Compound & Symmetry & Case & Method & Result & measured \\
\hline
H$_2$Pd$_3$ & P-3m1 & - & r2SCAN & density ρ 10.64 g/cm³; DOS at the Fermi level 0.25 per eV per atom & - \\
AgO$_3$Pa & R-3c & - & r2SCAN & formation energy per atom -2.73 eV per atom & - \\
Po$_2$Sn & P-3m1 & - & r2SCAN & density ρ 8.64 g/cm³; energy relative to competing phases 55 meV/atom; cohesive energy per atom 2.58 eV per atom; DOS at the Fermi level 0.56 per eV per atom & - \\
B$_3$Dy$_2$Na$_3$O$_9$ & C2 & - & r2SCAN & optical permittivity ε$_{opt}$ 2.98; lowest optical phonon frequency ω$_{opt}$(Γ) 89 cm⁻¹; maximum phonon frequency ω$_{max}$ at Γ (with NAC) 1408 cm⁻¹ & - \\
BiFI$_2$La & P-3m1 & - & r2SCAN & volume per atom 34.4 Å³ per atom & - \\
Br$_6$In$_2$Zr & I4/m & - & an independent-particle absorption spectrum (r²SCAN+rVV10, shifted to HSE06's gap) & birefringence at 589 nm 0.013; refractive index at 589 nm 2.39; calculated energy of the absorption threshold above the fundamental gap 0.29 eV & - \\
CH3NH3SnI3 & Pm & - & r²SCAN+rVV10 & net magnetic moment μ 0.00 μ_B/atom & - \\
Hf$_2$LuRu$_3$Si$_3$ & Ama2 & - & r²SCAN+rVV10 & volume per atom 15.7 Å³ per atom & - \\
B$_2$CsO$_6$Ta & Pmn2$_1$ & - & HSE06 & calculated band gap 4.97 eV & - \\
Cr$_2$N$_3$V & P-62m & - & r2SCAN & volume per atom 8.2 Å³ per atom & - \\
CsCrI3 & Pm-3m & - & r²SCAN+rVV10 & formation energy per atom -1.08 eV per atom & - \\
CuH$_2$Rh & P-4m2 & - & r2SCAN & volume per atom 8.2 Å³ per atom & - \\
CaRh2Si2 & I4/mmm & - & r2SCAN & density ρ 6.05 g/cm³; energy relative to competing phases -113 meV/atom; cohesive energy per atom 5.50 eV per atom; DOS at the Fermi level 0.28 per eV per atom & - \\
BiPdTe & P3m1 & - & r²SCAN+rVV10 & net magnetic moment μ 0.00 μ_B/atom & - \\
MgO$_4$Se & Cmmm & - & r2SCAN & volume per atom 10.0 Å³ per atom & - \\
Cl$_6$PtTl$_2$ & Fm-3m & - & HSE06 & calculated lowest direct bandgap 2.59 eV & - \\
CuTbTe$_2$ & P3m1 & - & r2SCAN & density ρ 7.02 g/cm³; energy relative to competing phases 26 meV/atom & - \\
MgAgAs-type AuPbY & - & - & PBE & formation energy per atom -0.70 eV per atom & - \\
AsSbTe$_3$ & P-3m1 & - & r2SCAN & hole effective mass in the heaviest direction 0.44 m_0; hole density-of-states effective mass 0.45 m_0; VB1–VB2 splitting at the VBM 0.68 eV; minimum splitting between the top two valence bands near the VBM 0.28 eV & - \\
HgPt$_3$Se$_2$ & R-3m & - & r²SCAN+D4 & formation energy per atom -0.10 eV per atom & - \\
Cl$_6$Rb$_2$S & Fm-3m & gap: G0W0 & the Bethe-Salpeter equation (on r²SCAN's bands) & Bethe-Salpeter binding energy E$_b$ of the first singlet exciton 0.797 eV; energy difference ΔE between the lowest bright exciton and the lowest singlet state 30 meV; total oscillator strength of the lowest bright exciton 0.24 per nm³; first bright exciton's oscillator strength in its most strongly absorbed polarisation 0.2 per nm³; ΔE$_{ST}$ 1006.6 meV & - \\
β-BiKS$_2$ & - & - & HSE06 & calculated lowest direct bandgap 2.48 eV; density ρ 4.77 g/cm³; energy relative to competing phases -59 meV/atom & BiKS2 (alloy, Fm-3m): band gap = 1.23 eV (diffuse reflectance) \\
Li2Zr2NbN4 & R-3m & - & PBEsol & formation energy per atom -1.38 eV per atom & - \\
Mo$_3$O$_9$·H$_2$O & P1 & - & r2SCAN & density ρ 4.15 g/cm³; energy relative to competing phases 4 meV/atom; cohesive energy per atom 5.19 eV per atom & - \\